At the PBEsol ΔSCF on r2SCAN+rVV10 geometries level, a C atom (in C7H6O; bonded to H and 2 C; one of 5 alike) of reacted benzaldehyde (inserted into a surface Si-N bond) on amorphous Si3N4 with areal densities of 4.3 × 10¹⁴ NH2/cm² and 4.3 × 10¹⁴ NH/cm² (at a coverage of 0.86/nm²) (remark: not checked against measurements; one small patch, and a learned potential made the glass; the surface is metastable, as it has a lower form; other products may be lower) shows a core-level C 1s binding-energy shift (relative to C bonded to H and 2 C in gaseous benzaldehyde, 1.38 and 1.39 Å from its heavy neighbours) of -1.24 eV.
According to r2SCAN-D4//ωB97X-D3(BJ), the gas-phase dissociative electron attachment e⁻ + La(iPrCp)3 → La(iPrCp)2⁻ + iPrCp (remark: not checked against measurements; a ground state's spin is unsure) has a thermochemical threshold energy at 0 K of 3.49 eV.
At the rev-vdW-DF2//r2SCAN+rVV10 level, the removal of one surface atom as Ru(g) on initially clean Ru(0001) after adsorption of 4.0 H atoms per nm² (surface unit cell of 0.76 nm²) (remark: not checked against measurements; an upper bound) shows a removal energy (at the easiest site found, with any ligands taken from the surface) of 8.82 eV.
At the PBEsol level, wurtzite BeO containing 41.7 at.% zinc relative to total cations (fully relaxed Be28Zn20O48 supercell, one special quasi-random structure) (remark: not checked against measurements) shows a static permittivity perpendicular to c (at fixed strain) of 8.90, a static permittivity along c (at fixed strain) of 9.39, an optical permittivity perpendicular to c of 3.71 and an optical permittivity along c of 3.81.
At the ωB97M-V/C-PCM//B3LYP-D4 level, the aqueous oxidation of the Si-Ge bond of Si(GeH3)F2-GeH3 (a cluster model of SiGe) by HO2⁻ (3 further explicit waters, etchant at 1 mol/L, an alternative to the lowest path found, multistep oxidation) (remark: this method missed its lab check; rough, as a constrained structure stands in for a saddle; ωB97M-V's barriers for Ge and SiGe are far above those from measured etch rates) shows a Gibbs energy barrier at 25 °C (largest rise from the reactants or any minimum reached first) of 66.7 kJ/mol.
According to r2SCAN+rVV10, hydroxylated (001)-oriented monoclinic HfO2 with 7.6 bridging OH nm⁻², plus 0.9 adsorbed HF nm⁻² (surface unit cell of 1.05 nm²) has a highest occupied level of the slab (relative to vacuum) of -6.70 eV and a lowest unoccupied level of the slab (relative to vacuum) of -2.03 eV.
According to r²SCAN, a H–C defect pair (H_{i}–C_{B}) in c-BN (charge +1, C3v symmetry, local vibrational mode: the only one, mainly a stretch of N-H) has a share of the mode's kinetic energy (on the defect's H) of 0.95, a share of the mode's kinetic energy (on an N 1.05 Å from the defect's H) of 0.04 and an angle of the motion from a ⟨111⟩ direction (for the defect's H) of 0 degrees.
According to transition-state theory on HSE06-D3(BJ)//r2SCAN+rVV10, the reaction O-H* + MoCl5 → O-MoCl4* + HCl at a full inhibitor layer of pinacolborane (bound by HBpin + H* → BC6H12O2* + H2; 2.8 per nm²), less one molecule per cell, on OH-terminated amorphous SiO2 (4.1 OH nm⁻²) (10 Pa gas pressure, 1.45 nm² cell) (remark: not checked against measurements; one patch of a glass that a learned potential made; the slab has a lower form; with estimated vibrations) has a log10 of the net rate per site in s⁻¹, ignoring competing reactions (250 °C) of -3.2, a log10 of the net rate per site in s⁻¹, ignoring competing reactions (400 °C) of -2.6 and a log10 of the net rate per site in s⁻¹, ignoring competing reactions (550 °C) of -2.3.
At the HSE06 ΔSCF on r2SCAN geometries level, an O atom (of a hydroxyl; neighbours In at 2.16 Å (which has 5 O), In at 2.24 Å (6 O), In at 2.30 Å (6 O); H at 1.020 Å; 1.02 Å from the defect) at interstitial H (charge +1; as a hydroxyl; nearest metals In at 2.3 Å, In at 2.6 Å, In at 2.7 Å, In at 2.7 Å and Ga at 3.0 Å) in amorphous InGaZnO_x (In/Ga/Zn molar ratio 2/2/1) (remark: a learned potential made the glass; includes a lasting rearrangement of the glass; without the cell's charged background, about 0.2 eV higher per unit of positive charge) shows a core-level O 1s binding-energy shift (relative to its element's mean in the defect-free film) of 1.28 eV.
According to r²SCAN, an In atom (bonded to 5 O and 1 H; to 5 O without the defect; 1.92 Å from the defect) at interstitial H (charge -1; as H on metal; nearest metals In at 1.8 Å, In at 1.9 Å, Zn at 2.9 Å, In at 3.0 Å and Zn at 3.4 Å) in amorphous In-Zn-O with In:Zn = 2:1 (remark: not checked against measurements; a learned potential made the glass; usually not the lowest form at this charge; without the cell's charged background, about 0.2 eV higher per unit of positive charge; with the core hole its sign may differ) has an initial-state In 1s binding-energy shift (relative to its element's mean in the defect-free film) of 0.14 eV and an initial-state In 1s binding-energy shift (relative to the same atom without the defect) of 0.10 eV.
At the ωB97M-V without VV10//ωB97X-D3(BJ) level, gaseous styrene shows a dipole moment of 0.15 D and a mean static electronic polarizability of 14.8 Å³.
At the HSE06 level, Cr incorporated on the C sublattice in 4H-SiC (P6_3mc) (4H, C(k) site, q = +1, 3 unpaired electrons, off-center Cr resembling an interstitial-vacancy pair) (remark: from a small supercell, whose images affect the defect strongly) shows a distance from Cr to C (the nearest C among the neighbors of Cr and of its starting site) of 2.12 Å, a stretching force constant between Cr and C (the nearest C among the neighbors of Cr and of its starting site) of 6.9 eV/Å², a distance from Cr to C (the 2nd to 3rd nearest C among the neighbors of Cr and of its starting site) of 2.15 Å, a stretching force constant between Cr and C (the 2nd to 3rd nearest C among the neighbors of Cr and of its starting site) of 5.7 eV/Å², a distance from Cr to Si (the 2 nearest Si among the neighbors of Cr and of its starting site) of 2.18 Å and a stretching force constant between Cr and Si (the 2 nearest Si among the neighbors of Cr and of its starting site) of 14.5 eV/Å².
According to LAK ΔSCF on r2SCAN geometries, a metal with a share of the trapped electrons at an O vacancy (charge 0) in low-density amorphous structure of InGaZnO4 at 5.24 grams per cubic centimetre (remark: not checked against measurements; a learned potential made the glass; some sites include a lasting rearrangement of the glass) has a core-level In 3d binding-energy shift (relative to its element's mean in the defect-free film, mean over 19 sites where that is In) of -0.10 eV, a core-level In 3d binding-energy shift (relative to its element's mean in the defect-free film, lowest of 19 sites where that is In) of -0.72 eV, a core-level In 3d binding-energy shift (relative to its element's mean in the defect-free film, highest of 19 sites where that is In) of 0.70 eV, a scatter (1σ) of the core-level In 3d binding-energy shift (over 19 sites where that is In) of 0.38 eV, a core-level In 3d binding-energy shift (relative to its element's mean in the defect-free film, mean over the 9 sites where it's bonded to 3 O) of -0.07 eV and a core-level In 3d binding-energy shift (relative to its element's mean in the defect-free film, mean over the 9 sites where it's bonded to 4 O) of -0.22 eV.
According to ωB97M-V without VV10//ωB97X-D3(BJ), gaseous Si(CF3)Cl3 (name: trichloro(trifluoromethyl)silane) has a dipole moment of 1.35 D.
At the scalar-relativistic LDA level, an isolated pair of neutral Ni and Cu atoms (lowest electronic state found, classical scattering by the repulsive part of the potential, by centre-of-mass energy) (remark: not checked against measurements) shows a momentum-transfer cross section (at 100 eV) of 3.32 Å², a momentum-transfer cross section (at 300 eV) of 2.10 Å², a momentum-transfer cross section (at 1000 eV) of 1.11 Å² and a momentum-transfer cross section (at 3000 eV) of 0.579 Å².
According to RPBE, a lone Cu adatom on stepped Co(0001) at the B step (triangular microfacet) (remark: the same calculation in r2SCAN+rVV10 missed its lab check on barriers) has a hopping barrier on the upper terrace of 0.051 eV, a hopping barrier along the step's foot of 0.290 eV, a barrier for descending the step by a hop, from its upper edge of 0.449 eV, a Ehrlich-Schwoebel barrier by a hop (descent saddle less terrace saddle) of 0.394 eV and a Ehrlich-Schwoebel barrier by exchange (descent saddle less terrace saddle) of 0.384 eV.
According to ωB97M-V//ωB97X-D3(BJ), gaseous Ta(OMe)4 (name: tetramethoxotantalum) has a Ta 5d share of the extra electron's orbital in the relaxed anion of 62 %, a Ta 6s share of the extra electron's orbital in the relaxed anion of 34 % and a root-mean-square radius of the extra electron's orbital in the relaxed anion of 1.8 Å.
According to scalar-relativistic PBE0, a pair of neutral Tl and Bi atoms in vacuum (lowest electronic state found, classical scattering, repulsive part of the potential, vs. center-of-mass energy) (remark: not checked against measurements) has a momentum-transfer cross section (at 100 eV) of 6.33 Å², a momentum-transfer cross section (at 300 eV) of 4.27 Å², a momentum-transfer cross section (at 1000 eV) of 2.55 Å² and a momentum-transfer cross section (at 3000 eV) of 1.46 Å².
At the ωB97M-V/SMD//B3LYP-D4 level, aqueous Si–O scission in a Si(OSiH3)2(OH)-OSiH3 cluster used to model SiO2 (H2O as the attacking species, ethylenediamine as the promoter) (3 additional explicit H₂O, etchant at 1 mol L⁻¹, associative reaction path) (remark: this method missed its lab check) shows an electronic energy of the product complex relative to the separated reactants of -63.8 kJ/mol.
According to RPBE//r2SCAN+rVV10, the etch step H(g) → H (on its neighbour Si), with the surface's Si-Si parted (the first reaction of H• near the Si-Si back bond of (*Si)2(*SiCl)SiCl) on Si(100)-(2×1):Cl with one Cl on each dimer atom (surface unit cell of 1.18 nm²) (remark: r2SCAN+rVV10 missed its lab check on barriers; a lower path may exist; another bond may react more easily; semilocal DFT tends to lower or remove radicals' barriers; the saddle may be that of another motion) has an activation barrier (from the adsorbed state) of 0.11 eV, a transition-state energy (relative to the separated reactants) of 0.19 eV, a reverse barrier of 0.98 eV and an overall barrier (largest rise from any state to a later one) of 0.19 eV.
At the LAK on r2SCAN geometries level, an O atom (bonded to 3 Ga; 3.83 Å from the defect) at an O vacancy (charge +2; the missing O was bonded to 2 Ga and 1 Zn; nearest metals Ga at 2.0 Å, Zn at 2.4 Å, Ga at 2.9 Å, Ga at 3.0 Å and Ga at 3.1 Å) in amorphous Ga-Zn-O with Ga:Zn = 5:1 (remark: such values missed their lab check; a learned potential made the glass; includes a lasting rearrangement of the glass) shows a quadrupole coupling C_Q of ¹⁷O of 5.49 MHz.
Measurements on Ni2ZrSn (Fm-3m) find a = 6.266 Å (diffraction). At the r²SCAN level, Ni2ZrSn (Fm-3m) shows a lattice constant a of 6.264 Å.
At the ωB97M(2)//PBE0-D3(BJ) level, the gas-phase reaction Zr(NEtMe)4 + H2O → Zr(NEtMe)3(OH) + HNEtMe (remark: not checked against measurements) shows a reaction enthalpy at 298 K of -66.7 kJ/mol.
At the RPBE//rev-vdW-DF2 level, the reaction 2 MoOF4(g) + 3 H2(g) → Mo(s) + MoO2F2(g) + 6 HF(g) (remark: this method missed its lab check, putting depositions too far uphill) shows an electronic reaction energy of 1.81 eV, a reaction free energy with each gas at 1 bar (200 °C) of 0.64 eV, a reaction free energy with each gas at 1 bar (300 °C) of 0.32 eV and a reaction free energy with each gas at 1 bar (400 °C) of 0.01 eV.
At the RPBE//rev-vdW-DF2 level, Al(CH3)3Cl* → Al(CH3)3* + Cl* on the Al-terminated Al3Ta(110) surface (remark: only an estimate, as no saddle converged) shows an activation barrier from the adsorbed reactant of 0.25 eV.
According to rev-vdW-DF2, SiCl2F on Si-terminated NbSi2(10-12) (remark: this method missed its lab check) has a formation energy (against HF(g), SiH4(g), HCl(g) and H2(g)) of -3.68 eV.
At the HSE06 (partly with r2SCAN force constants) + T-matrix and Boltzmann transport level, interstitial B in wurtzite AlN (P63mc) (charge +3, no free-carrier scattering, averaged over directions) (remark: the same calculation in r2SCAN missed its lab check on dopants that give free carriers; the defect's scattering is probably a little low; from a small supercell, whose images affect the defect strongly) shows a lattice thermal conductivity at 300 K (1e17 defects/cm³) of 339 W/(m K), a lattice thermal conductivity at 300 K (1e18 defects/cm³) of 329 W/(m K), a lattice thermal conductivity at 300 K (1e19 defects/cm³) of 266 W/(m K), a lattice thermal conductivity at 300 K (1e20 defects/cm³) of 132 W/(m K) and a lattice thermal conductivity at 300 K (1e21 defects/cm³) of 48.3 W/(m K).
According to r²SCAN, an In atom (neighbours O at 2.04, 2.12, 2.12 and 2.31 Å; H at 1.87 Å; nearest metal Zn at 3.19 Å; 1.87 Å from the defect) at an O vacancy holding one H (charge +1; as H on metal; the missing O was bonded to 3 In and 1 Zn; nearest metals In at 2.0 Å, In at 2.2 Å, Zn at 2.3 Å, In at 2.4 Å and Zn at 3.2 Å) in amorphous InGaZnO_x (In/Ga/Zn molar ratio 4/1/1) (remark: not checked against measurements; a learned potential made the glass; without the cell's charged background, about 0.2 eV higher per unit of positive charge; with the core hole its sign may differ) has an initial-state In 1s binding-energy shift (relative to its element's mean in the defect-free film) of 0.37 eV and an initial-state In 1s binding-energy shift (relative to the same atom without the defect) of 0.46 eV.
According to DD-r2SCAN, Re on Ga's site in wurtzite GaN (P63mc) (net spin 1 μB at charge +3 and 2 μB at charge +2) (remark: such values missed their lab check) has a vertical emission energy if radiative (electron capture at charge +3) of 2.47 eV and a vertical photoionization energy (hole release from charge +3) of 1.22 eV.
According to scalar-relativistic r2SCAN, a pair of neutral B and Au atoms in vacuum (stationary B atom bombarded by Au at the stated lab energy, classical treatment, repulsive wall only, lowest state found) (remark: not checked against measurements) has a nuclear stopping cross section (at 1922 eV) of 492 eV Å², a nuclear stopping cross section (at 5766 eV) of 889 eV Å², a nuclear stopping cross section (at 19221 eV) of 1430 eV Å² and a nuclear stopping cross section (at 57662 eV) of 1960 eV Å².
At the r2SCAN+rVV10 level, isolated Co atom on defective free-standing ML 1T-HfS2 (one V_S, upper S sublayer) (remark: not checked against measurements) shows a barrier to pass through the sheet from where it lands (from above) of 1.43 eV and a barrier to pass through the sheet from where it lands (from below) of 2.01 eV.
At the transition-state theory on PBEsol level, an isolated Mo adatom on Rh(111) (remark: the same calculation in r2SCAN+rVV10 missed its lab check on barriers) shows a rate per path of hopping in the easiest direction (25 °C) of 95000 s⁻¹, a rate per path of hopping in the easiest direction (100 °C) of 3.1e+06 s⁻¹, a rate per path of hopping in the easiest direction (250 °C) of 1.7e+08 s⁻¹ and a rate per path of hopping in the easiest direction (400 °C) of 1.6e+09 s⁻¹.